Simulation summary

Compound  Symmetry  System  Theory  Remark  Result  lab value
BaRh2GeAs  I4mm  (001)-plane biaxial strain: +1.5%  r²SCAN+SOC  -  DOS within ~0.2 eV of E_F 0.481 states/eV per atom; strain energy 4.845 meV/atom; half-trace of the in-plane stress tensor (compression negative) 2.164 GPa  -
ScCu4Al  F-43m  -  HSEsol  -  calculated energy gap 0.00 eV  -
Al4NP3  R3m  -  r²SCAN-L  -  volume per atom 17.7 Å^3/atom  -
As2OSe2  C2/m  -  HSE06+D3(BJ)  -  calculated energy gap 1.68 eV  -
Cu2CaGeTe4  I-42m  (100)-plane biaxial strain: -0.8%  PBEsol  -  strain energy 0.325 meV/atom; half-trace of the in-plane stress tensor (compression negative) -0.223 GPa  -
AlScCu2O2Te2  P4mm  -  MACE-MPA-0 (machine-learned potential)  without LO-TO splitting  ω_max(Γ) 640 cm⁻¹  -
In4Ga2P3Sb3  Pmm2  -  HISS  -  calculated energy gap 0.77 eV  -
NbOs3  Pm-3m  -  PBEsol  -  lowest zone-center optical phonon frequency (negative if imaginary) 126.1 cm⁻¹  -
ilmenite-type ZnSnO3  R-3  (0001)-plane biaxial strain: -1.5%  PBEsol  without LO-TO splitting  ω_max(Γ) 624 cm⁻¹  -
In2Te5  C2/m  -  rVV10  -  volume per atom 35.6 Å^3/atom  In2Te5 (C2/c): volume = 35.19 Å³/atom (diffraction)
Ca2AuSb  Fm-3m  -  PET-OMAD-S (machine-learned potential)  -  bulk elastic modulus 48 GPa  -
AgGaSi5  P4/mmm  fixed AgGaAl5 cell  HSE06  -  calculated energy gap 0.00 eV  -